Formula  Space group  Method  Cell volume per atom [Å^3/atom]  experimental value
Mn$_{2}$SiB$_{2}$  P4/mbm  r²SCAN  8.8  -
MnB  Cmcm  r²SCAN  8.3  MnB (Pnma): volume = 8.59 Å³/atom (300 K, diffraction)
glaserite-type Rb$_{3}$NaRu$_{2}$O$_{8}$  -  r²SCAN  17.9  -
LiCuPO4  I-4  r2SCAN+U  11.4  -
nickel thorium oxide NiThO$_{3}$  Pnma  r2SCAN+U  12.2  -
CaCu4Sn  F-43m  r²SCAN  15.5  -
Ba2YTaO6  I4/m  r2SCANh  15.0  -
BaSO$_{4}$  I4$_{1}$/amd  r²SCAN  14.4  BaSO4 (Pnma): volume = 14.45 Å³/atom (diffraction)
palladium niobium sulfide PdNb$_{3}$S$_{6}$  P6$_{3}$22  r²SCAN  18.2  -
Ti3GeN2  P63/mmc  r²SCAN  11.6  -
Cd$_{2}$Pb$_{2}$As$_{3}$P  C2  r2SCAN+rVV10  28.8  -
thallium yttrium telluride TlYTe$_{4}$  P4/nbm  r2SCAN+rVV10  32.9  -
stannite Cu2ZnGeSe4  I-42m  r²SCAN  21.8  volume = 21.73 Å³/atom (diffraction)
CsPt2S3  R-3m  r2SCAN+rVV10  25.2  -
scandium indium sulfide ScInS$_{3}$  I4$_{1}$/amd  r2SCANh  23.3  -
CaSbS$_{2}$I  C2/m  r2SCAN+rVV10  28.3  -
platinum indium arsenide Pt$_{5}$InAs  P4/mmm  r2SCAN+rVV10  16.2  -
DyMgSn intermetallic  I4/mmm  r2SCAN+rVV10  25.1  -
TiRe$_{3}$ intermetallic  Immm  r²SCAN  14.8  -
beta-Li$_{3}$TaO$_{4}$  C2/c  r²SCAN  9.3  volume = 9.39 Å³/atom (diffraction)
NiAs-type CoAs  -  r2SCAN+rVV10  13.3  CoAs (Cmcm): volume = 13.43 Å³/atom (diffraction)
TaRuBe4  F-43m  MS2  10.1  -
fluorite-type AuGa$_{2}$  -  r²SCAN  18.9  volume = 18.57 Å³/atom (diffraction)
monoclinic Na$_{3}$YCl$_{6}$  P2$_{1}$/c  r²SCAN  25.0  volume = 25.23 Å³/atom (293 K, diffraction)
Mg5O(OH)8  P-3m1  r2SCAN+rVV10  8.0  -
Zr2Mn3Ni  R-3m  r²SCAN  16.0  -
AsBa4Br5  Immm, #71  r²SCAN  40.7  -
GdZnSn intermetallic  P6$_{3}$/mmc  r²SCAN  23.6  -
CeCr$_{2}$Si$_{2}$C  P4/mmm  r²SCAN  14.3  volume = 14.20 Å³/atom (diffraction)
K4Pb3O8  R-3m  r²SCAN  17.8  -
tin selenide Sn$_{3}$Se$_{4}$  C2/m  r2SCAN+rVV10  27.1  -
LaNiO$_{2}$(O$_{2}$)  P$\bar{1}$  r2SCAN+U  12.9  -